Formula  Symmetry  Case  Method  Result  measured
C₁₈H₁₀Cl₂As₂O₄  #14  -  optB86b-vdW  N(E) within ~0.4 eV of EF 0.073 states/eV per atom  -
MgZnSiAl2  I4mm  -  r²SCAN  N(E) within ~0.2 eV of EF 0.291 states/eV per atom  -
AgGa₂InSc₄  #166  P = 16 GPa  MACE-MPA-0 (machine-learned potential)  volume per atom 17.3 Å3/atom  -
Xe  Fm-3m  -  r2SCAN+D4+SOC  volume per atom 61.9 Å3/atom  -
AlBNP  #12  -  LDA  electron band mass 0.54 m_e  -
CdSe₄Te₂Zn₅  #157  (0001) in-plane biaxial strain of +1.6%  HSE06  volume per atom 26.5 Å3/atom  -
C  R-3m  -  GFN1-xTB (tight binding)  volume per atom 8.6 Å3/atom  C (Fd-3m): volume 5.67 Å³/atom (323 K, diffraction)
Ag2CuAl5  Cmmm  -2.25% biaxial strain in the (010) plane  r²SCAN  N(E) within ~0.2 eV of EF 0.325 states/eV per atom; strain energy 11.82 meV per atom; average in-plane stress (σxx + σyy)/2 (tensile > 0) -5.487 GPa  -
C₄S₅Se  #7  P = 2 GPa  r2SCAN+D3(BJ)  a-axis length 3.796 Å; b lattice parameter 10.70 Å; c lattice constant 8.812 Å; volumetric mass density 2.728 g/cc; average distance from each atom to its closest neighbor 1.641 Å; average distance from the Se site to its first coordination shell 1.794 Å  -
CoGeMnV  #99  -  PBEsol  E_form -0.25 eV atom⁻¹  -
Al₄As₃CdSbSe  #6  (100) in-plane biaxial strain of +0.75%  PBEsol  volume per atom 25.3 Å3/atom  -
SiO2  I41/amd  +0.5% uniaxial strain along [100]  r²SCAN  strain energy 0.192 meV per atom; uniaxial stress (tension positive) 0.618 GPa  -
CoFe₃Ni₂  #12  -  PBEsol  N(E) within ~0.2 eV of EF 1.021 states/eV per atom; spin polarization near the Fermi level -28.69 %; polycrystalline shear modulus in the Voigt-Reuss-Hill approximation 86.05 GPa; Hill Young's modulus EH 224.6 GPa; max. atomic spin moment ms 2.545 Bohr magnetons; νH 0.305  -
BInN₂  #187  -  r2SCAN+rVV10  volumetric mass density 4.245 g/cc; average distance from each atom to its closest neighbor 1.865 Å; a-axis length 3.229 Å; average distance from the In site to its 3 nearest neighbors 1.865 Å  -
stibnite S₃Sb₂  #62  (100) in-plane biaxial strain of -0.75%  rev-vdW-DF2  volume per atom 24.0 Å3/atom  unstrained S3Sb2 (Pnma): volume 24.37 Å³/atom (diffraction)
Cd₃Se₄Zn  #215  -  HSE06  electron band mass 0.12 m_e  -